Calculations on trigonal Se4 Sn1 Ti1 (P3m1, No. 156) with PET-MAD-S 1.6+D3(BJ) (machine-learned potential) yield a Hill-averaged shear modulus G_H of 19.52 GPa, a Young's modulus E in the Hill approximation of 49.44 GPa, an elastic stiffness constant C11 of 115.6 GPa, an elastic stiffness constant C12 of 33.20 GPa, an elastic stiffness constant C13 of 9.79 GPa and an elastic stiffness constant C33 of 37.23 GPa.
Calculations on cubic C4 Si1 W3 (P4̄3m, No. 215) with PET-OMat-S (machine-learned potential) yield a Hill-averaged shear modulus G_H of 44.68 GPa, a Young's modulus E in the Hill approximation of 126.0 GPa, an elastic stiffness constant C11 of 282.8 GPa, an elastic stiffness constant C12 of 211.2 GPa and an elastic stiffness constant C44 of 51.81 GPa.
With rigid-ion Morse (force field), we obtain for LiNbO3-type manganese metastannate (remark: not the ground state) a Hill-averaged shear modulus G_H of 90.33 GPa, a Young's modulus E in the Hill approximation of 229.5 GPa, an elastic stiffness constant C11 of 285.6 GPa, an elastic stiffness constant C12 of 104.6 GPa, an elastic stiffness constant C13 of 114.8 GPa and an elastic stiffness constant C33 of 258.6 GPa.
With SevenNet-0 (machine-learned potential), we obtain for monoclinic Hf1 Si4 Ti2 Zr1 (Pm, No. 6) a Hill-averaged shear modulus G_H of 62.77 GPa, a Young's modulus E in the Hill approximation of 163.8 GPa, a VRH Poisson's ratio of 0.305, a v_L (polycrystal) of 6.057 km s⁻¹, a shear sound speed (polycrystalline) of 3.211 km s⁻¹ and a θ_D from elastic constants of 421.5 K.
With PET-OMAD-S (machine-learned potential), we obtain for Ta3Al5 (Pmmm) a Hill-averaged shear modulus G_H of 85.80 GPa, a Young's modulus E in the Hill approximation of 214.5 GPa, a VRH Poisson's ratio of 0.250, a v_L (polycrystal) of 5.405 km s⁻¹, a shear sound speed (polycrystalline) of 3.120 km s⁻¹ and a θ_D from elastic constants of 409.6 K.
Calculations on trigonal Mg1 S1 Se2 Zn2 (P3̄m1, No. 164) with PET-OMat-S (machine-learned potential) yield a Hill-averaged shear modulus G_H of 34.34 GPa, a Young's modulus E in the Hill approximation of 87.32 GPa, an elastic stiffness constant C11 of 109.0 GPa, an elastic stiffness constant C12 of 43.13 GPa, an elastic stiffness constant C13 of 37.14 GPa and an elastic stiffness constant C33 of 120.4 GPa.
Calculations on KInBr2 (P-3m1) with DFT-PBE yield a Hill-averaged shear modulus G_H of 6.06 GPa, a Young's modulus E in the Hill approximation of 16.04 GPa, an elastic stiffness constant C11 of 20.21 GPa, an elastic stiffness constant C12 of 11.76 GPa and an elastic stiffness constant C13 of 11.40 GPa.
Calculations on trigonal Hf1 N3 Ti1 Zr1 (P3m1, No. 156) with PET-OMAD-S (machine-learned potential) yield a Hill-averaged shear modulus G_H of 142.1 GPa, a Young's modulus E in the Hill approximation of 357.9 GPa, an elastic stiffness constant C11 of 421.2 GPa, an elastic stiffness constant C12 of 134.9 GPa, an elastic stiffness constant C13 of 184.8 GPa and an elastic stiffness constant C33 of 381.6 GPa.
With PET-OMat-S (machine-learned potential), we obtain for tetragonal Ag1 Co2 Ta1 (P4/mmm, No. 123) a Hill-averaged shear modulus G_H of 92.48 GPa, a Young's modulus E in the Hill approximation of 240.9 GPa, an elastic stiffness constant C11 of 293.3 GPa, an elastic stiffness constant C12 of 126.0 GPa, an elastic stiffness constant C13 of 173.1 GPa and an elastic stiffness constant C33 of 307.8 GPa.
Calculations on monoclinic Li1 Sb1 Se2 (Cm, No. 8) with PET-OMAD-S+D3(BJ) (machine-learned potential) (remark: doubtful: the cell is unstable against strain in DFT) yield a Hill-averaged shear modulus G_H of 16.20 GPa, a Young's modulus E in the Hill approximation of 43.87 GPa, a VRH Poisson's ratio of 0.354, a v_L (polycrystal) of 3.618 km s⁻¹, a shear sound speed (polycrystalline) of 1.719 km s⁻¹ and a θ_D from elastic constants of 206.4 K.
Calculations on orthorhombic Cr3 Li1 O8 (Pnnm, No. 58) with PET-OMat-S (machine-learned potential) (remark: not the ground state) yield a Hill-averaged shear modulus G_H of 35.82 GPa, a Young's modulus E in the Hill approximation of 84.27 GPa, a VRH Poisson's ratio of 0.176, a v_L (polycrystal) of 5.316 km s⁻¹, a shear sound speed (polycrystalline) of 3.332 km s⁻¹ and a θ_D from elastic constants of 471.0 K.
With PET-MAD-S 1.6 (machine-learned potential), we obtain for tetragonal K2 O6 Sb1 Ta1 (P4/mmm, No. 123) a Hill-averaged shear modulus G_H of 128.0 GPa, a Young's modulus E in the Hill approximation of 309.3 GPa, an elastic stiffness constant C11 of 401.1 GPa, an elastic stiffness constant C12 of 64.93 GPa, an elastic stiffness constant C13 of 64.33 GPa and an elastic stiffness constant C33 of 403.1 GPa.
Calculations on hexagonal Al1 C2 In1 Ti4 (P6̄m2, No. 187) with PET-OMat-S (machine-learned potential) yield a Hill-averaged shear modulus G_H of 97.97 GPa, a Young's modulus E in the Hill approximation of 235.0 GPa, an elastic stiffness constant C11 of 278.9 GPa, an elastic stiffness constant C12 of 74.37 GPa, an elastic stiffness constant C13 of 50.93 GPa and an elastic stiffness constant C33 of 263.4 GPa.
Calculations on tetragonal Ge2 Hf1 O8 Sn1 (I4̄, No. 82) with MACE-MPA-0+D3(BJ) (machine-learned potential) yield a Hill-averaged shear modulus G_H of 78.11 GPa, a Young's modulus E in the Hill approximation of 208.3 GPa, an elastic stiffness constant C11 of 403.7 GPa, an elastic stiffness constant C12 of 165.8 GPa, an elastic stiffness constant C13 of 128.3 GPa and an elastic stiffness constant C33 of 269.6 GPa.
Calculations on cubic Au1 Cu1 Ta6 (Pm3̄, No. 200) with SevenNet-l3i5 (machine-learned potential) yield a Hill-averaged shear modulus G_H of 49.04 GPa, a Young's modulus E in the Hill approximation of 135.4 GPa, an elastic stiffness constant C11 of 297.0 GPa, an elastic stiffness constant C12 of 135.5 GPa and an elastic stiffness constant C44 of 34.71 GPa.
Calculations on trigonal Ge2 Sb1 Sc1 Te5 (P3m1, No. 156) with rVV10 yield a Hill-averaged shear modulus G_H of 21.70 GPa, a Young's modulus E in the Hill approximation of 55.44 GPa, an elastic stiffness constant C11 of 77.31 GPa, an elastic stiffness constant C12 of 22.44 GPa and an elastic stiffness constant C13 of 27.13 GPa.
With PET-OMAD-S (machine-learned potential), we obtain for cubic N8 Si1 Zr5 (F4̄3m, No. 216) a Hill-averaged shear modulus G_H of 102.8 GPa, a Young's modulus E in the Hill approximation of 266.9 GPa, an elastic stiffness constant C11 of 339.0 GPa, an elastic stiffness constant C12 of 160.4 GPa, an elastic stiffness constant C44 of 113.0 GPa and a VRH Poisson's ratio of 0.298.
Calculations on orthorhombic Cd4 Se2 Te3 Zn1 (Imm2, No. 44) with Stillinger-Weber (force field) yield a Hill-averaged shear modulus G_H of 23.19 GPa, a Young's modulus E in the Hill approximation of 59.97 GPa, a VRH Poisson's ratio of 0.293, a v_L (polycrystal) of 3.696 km s⁻¹, a shear sound speed (polycrystalline) of 2.000 km s⁻¹ and a θ_D from elastic constants of 213.3 K.
With SevenNet-l3i5 (machine-learned potential), we obtain for LaYNb2O8 (C2) a Hill-averaged shear modulus G_H of 40.05 GPa, a Young's modulus E in the Hill approximation of 107.2 GPa, a VRH Poisson's ratio of 0.338, a v_L (polycrystal) of 5.449 km s⁻¹, a shear sound speed (polycrystalline) of 2.694 km s⁻¹ and a θ_D from elastic constants of 377.4 K.
Calculations on trigonal Cu2 Ga1 O4 Y1 (P3̄m1, No. 164) (in the ScCu₂GaO₄ lattice) with DFT-PBEsol yield a Hill-averaged shear modulus G_H of 24.77 GPa, a Young's modulus E in the Hill approximation of 71.32 GPa, an elastic stiffness constant C11 of 234.9 GPa, an elastic stiffness constant C12 of 130.2 GPa and an elastic stiffness constant C13 of 167.6 GPa.
Experimentally, unstrained InP (F-43m) has a shear modulus of 34.3 GPa (isotropic average of measured elastic constants) and a Young's modulus of 95 GPa (polycrystal). Calculations on hexagonal indium phosphide (InP) (P6₃mc, No. 186) (in the InAs lattice) with DFT-PBEsol yield a Hill-averaged shear modulus G_H of 29.68 GPa, a Young's modulus E in the Hill approximation of 70.62 GPa, an elastic stiffness constant C11 of 80.77 GPa, an elastic stiffness constant C12 of 20.96 GPa, an elastic stiffness constant C13 of 11.73 GPa and an elastic stiffness constant C33 of 91.03 GPa.
With SevenNet-l3i5 (machine-learned potential), we obtain for rhombohedral Ge4 Pb1 Sn5 (R3m, No. 160) a Hill-averaged shear modulus G_H of 9.64 GPa, a Young's modulus E in the Hill approximation of 26.94 GPa, an elastic stiffness constant C11 of 55.87 GPa, an elastic stiffness constant C12 of 35.06 GPa, an elastic stiffness constant C13 of 36.37 GPa and an elastic stiffness constant C33 of 64.89 GPa.
Calculations on cubic Cl8 Li6 Zn1 (Fm3̄m, No. 225) with MACE-MPA-0 (machine-learned potential) yield a Hill-averaged shear modulus G_H of 17.51 GPa, a Young's modulus E in the Hill approximation of 44.39 GPa, an elastic stiffness constant C11 of 49.36 GPa, an elastic stiffness constant C12 of 23.05 GPa, an elastic stiffness constant C44 of 21.21 GPa and a VRH Poisson's ratio of 0.268.
Calculations on tetragonal Al1 B1 La2 O6 (P4/mmm, No. 123) with PET-OMat-S (machine-learned potential) yield a Hill-averaged shear modulus G_H of 124.8 GPa, a Young's modulus E in the Hill approximation of 309.0 GPa, an elastic stiffness constant C11 of 309.4 GPa, an elastic stiffness constant C12 of 131.0 GPa, an elastic stiffness constant C13 of 143.5 GPa and an elastic stiffness constant C33 of 318.6 GPa.
Calculations on tetragonal Hf1 Sn1 Te4 (I4̄, No. 82) with MACE-MPA-0 (machine-learned potential) yield a Hill-averaged shear modulus G_H of 6.62 GPa, a Young's modulus E in the Hill approximation of 16.26 GPa, an elastic stiffness constant C11 of 16.65 GPa, an elastic stiffness constant C12 of 3.64 GPa, an elastic stiffness constant C13 of 8.15 GPa and an elastic stiffness constant C33 of 17.41 GPa.
Calculations on trigonal C2 Si1 (P3m1, No. 156) with DFT-PBEsol yield a Hill-averaged shear modulus G_H of 206.5 GPa, a Young's modulus E in the Hill approximation of 485.2 GPa, an elastic stiffness constant C11 of 512.3 GPa, an elastic stiffness constant C12 of 126.1 GPa and an elastic stiffness constant C13 of 70.99 GPa.
With PET-OMat-S (machine-learned potential), we obtain for monoclinic Ir2 Ni6 Si3 Ti1 (Pm, No. 6) a Hill-averaged shear modulus G_H of 66.70 GPa, a Young's modulus E in the Hill approximation of 180.8 GPa, a VRH Poisson's ratio of 0.355, a v_L (polycrystal) of 5.461 km s⁻¹, a shear sound speed (polycrystalline) of 2.589 km s⁻¹ and a θ_D from elastic constants of 378.0 K.
Calculations on cubic ordered GaP₀.₂₅Sb₀.₇₅ (P4̄3m, No. 215) with DFT (r2SCAN) yield a Hill-averaged shear modulus G_H of 38.45 GPa, a Young's modulus E in the Hill approximation of 94.91 GPa, an elastic stiffness constant C11 of 96.45 GPa, an elastic stiffness constant C12 of 41.02 GPa and an elastic stiffness constant C44 of 47.89 GPa.
Calculations on trigonal Al2 O6 Pb1 Sn1 (P3̄m1, No. 164) with SevenNet-l3i5 (machine-learned potential) yield a Hill-averaged shear modulus G_H of 41.60 GPa, a Young's modulus E in the Hill approximation of 112.5 GPa, an elastic stiffness constant C11 of 161.8 GPa, an elastic stiffness constant C12 of 81.58 GPa, an elastic stiffness constant C13 of 145.3 GPa and an elastic stiffness constant C33 of 219.9 GPa.
With MACE-MPA-0 (machine-learned potential), we obtain for trigonal Cd6 S2 Se3 Te1 (P3m1, No. 156) a Hill-averaged shear modulus G_H of 13.22 GPa, a Young's modulus E in the Hill approximation of 35.76 GPa, an elastic stiffness constant C11 of 58.24 GPa, an elastic stiffness constant C12 of 33.82 GPa, an elastic stiffness constant C13 of 27.58 GPa and an elastic stiffness constant C33 of 69.27 GPa.
With PET-OMAD-S (machine-learned potential), we obtain for trigonal C1 Mo1 N1 Ti1 (P3m1, No. 156) a Hill-averaged shear modulus G_H of 155.6 GPa, a Young's modulus E in the Hill approximation of 394.6 GPa, an elastic stiffness constant C11 of 485.5 GPa, an elastic stiffness constant C12 of 146.9 GPa, an elastic stiffness constant C13 of 167.8 GPa and an elastic stiffness constant C33 of 639.9 GPa.
With MACE-MPA-0 (machine-learned potential), we obtain for tetragonal As1 Ga4 P1 Sb2 (I4̄, No. 82) a Hill-averaged shear modulus G_H of 31.01 GPa, a Young's modulus E in the Hill approximation of 78.63 GPa, an elastic stiffness constant C11 of 82.04 GPa, an elastic stiffness constant C12 of 44.27 GPa, an elastic stiffness constant C13 of 44.19 GPa and an elastic stiffness constant C33 of 79.15 GPa.